## triclinic MgMn5O9F (P1)
HSE06 hybrid DFT results
sizes of the largest moments within atomic spheres (Mn): 3.33 μB

## Sc3VO6 (R-3)
HSE06 hybrid DFT results
sizes of the largest moments within atomic spheres (V): 1.56 μB

## Ba2SrTaO6 (C2/m)
HSE06 hybrid DFT results
sizes of the largest moments within atomic spheres (O): 0.27 μB

## Cu3O2 (R-3m)
HSE06 hybrid DFT results
sizes of the largest moments within atomic spheres (Cu): 0.31 μB

## monoclinic LiCe2O2S2 (C2/m)
HSE06 hybrid DFT results
sizes of the largest moments within atomic spheres (Ce): 0.49 μB

## orthorhombic VTc2O9 (Cmc21)
HSE06 hybrid DFT results
sizes of the largest moments within atomic spheres (V): 0.63 μB
sizes of the largest moments within atomic spheres (O): 0.12 μB

## trigonal SmCrTeO6 (P-31c)
HSE06 hybrid DFT results
remark: 4f moments left out
sizes of the largest moments within atomic spheres (Cr): 2.45 μB

## rhombohedral CuNi2SbO6 (R3)
HSE06 hybrid DFT results
sizes of the largest moments within atomic spheres (Ni): 1.70 μB
sizes of the largest moments within atomic spheres (Cu): 1.06 μB
sizes of the largest moments within atomic spheres (O): 0.18 μB

## monoclinic CsCr(AsO4)2 (C2/m)
HSE06 hybrid DFT results
sizes of the largest moments within atomic spheres (Cr): 1.07 μB

## Cs8Fe2O7 (P21/c)
HSE06 hybrid DFT results
sizes of the largest moments within atomic spheres (Fe): 3.74 μB
sizes of the largest moments within atomic spheres (O): 0.21 μB

## monoclinic CuMg2V2O8 (P21/c)
HSE06 hybrid DFT results
sizes of the largest moments within atomic spheres (Cu): 0.75 μB

## Sr2FeTcO6 (I4/m)
HSE06 hybrid DFT results
sizes of the largest moments within atomic spheres (Fe): 4.01 μB
sizes of the largest moments within atomic spheres (Tc): 1.04 μB

## orthorhombic CaNiCrO(PO4)2 (Pnma)
HSE06 hybrid DFT results
sizes of the largest moments within atomic spheres (Ni): 1.74 μB
sizes of the largest moments within atomic spheres (Cr): 1.66 μB
sizes of the largest moments within atomic spheres (O): 0.24 μB

## KFe(SO4)2 (P-3)
HSE06 hybrid DFT results
sizes of the largest moments within atomic spheres (Fe): 4.11 μB

## tetragonal Li2BaPaF8 (I-4)
HSE06 hybrid DFT results
sizes of the largest moments within atomic spheres (Pa): 0.82 μB

## orthorhombic Na2CoFeF8 (Cmmm)
HSE06 hybrid DFT results
sizes of the largest moments within atomic spheres (Fe): 4.07 μB
sizes of the largest moments within atomic spheres (Co): 3.14 μB
sizes of the largest moments within atomic spheres (F): 0.16 μB

## monoclinic FePO4
HSE06 hybrid DFT results
sizes of the largest moments within atomic spheres (Fe): 3.94 μB
sizes of the largest moments within atomic spheres (O): 0.11 μB
experiment: FePO4 (Pnma): ordered moment = 4.15 μB (for Fe, at 2 K, by neutron diffraction, on a powder)

## orthorhombic Sr2Cu2GaAlO7 (Ima2)
HSE06 hybrid DFT results
sizes of the largest moments within atomic spheres (Cu): 0.69 μB

## triclinic K4CuGe2O7 (P-1)
HSE06 hybrid DFT results
sizes of the largest moments within atomic spheres (Cu): 0.70 μB

## monoclinic Cs3CeAc2O6 (C2/m)
HSE06 hybrid DFT results
sizes of the largest moments within atomic spheres (Ce): 0.94 μB

## monoclinic CsSr(CO3)2 (C2/c)
HSE06 hybrid DFT results
sizes of the largest moments within atomic spheres (O): 0.12 μB

## cubic BiCu6O8Br (Fm-3m)
HSE06 hybrid DFT results
sizes of the largest moments within atomic spheres (Cu): 0.71 μB

## monoclinic CrH2F2 (C2/m)
HSE06 hybrid DFT results
sizes of the largest moments within atomic spheres (Cr): 3.13 μB

## hexagonal HgTaSe2 (P-6m2)
HSE06 hybrid DFT results
sizes of the largest moments within atomic spheres (Ta): 0.43 μB

## MnAlBr6 (C2/m)
HSE06 hybrid DFT results
sizes of the largest moments within atomic spheres (Mn): 3.96 μB

## rhombohedral Ba2CoB6O12 (R-3)
HSE06 hybrid DFT results
sizes of the largest moments within atomic spheres (Co): 2.67 μB

## tetragonal Ra2NiF6 (I4/mmm)
HSE06 hybrid DFT results
sizes of the largest moments within atomic spheres (Ni): 1.73 μB

## monoclinic Sc3TeSe (P21/m)
HSE06 hybrid DFT results
sizes of the largest moments within atomic spheres (Sc): 0.36 μB

## tetragonal NdMnO4 (I41/amd)
HSE06 hybrid DFT results
remark: 4f moments left out
sizes of the largest moments within atomic spheres (Mn): 1.54 μB

## MgNiP2O7 (P-1)
HSE06 hybrid DFT results
sizes of the largest moments within atomic spheres (Ni): 1.73 μB

## LaMnGeO5 (P-1)
HSE06 hybrid DFT results
sizes of the largest moments within atomic spheres (Mn): 3.30 μB

## Sr2PrCu2GaO7 (Ima2)
HSE06 hybrid DFT results
remark: 4f moments left out
sizes of the largest moments within atomic spheres (Cu): 0.68 μB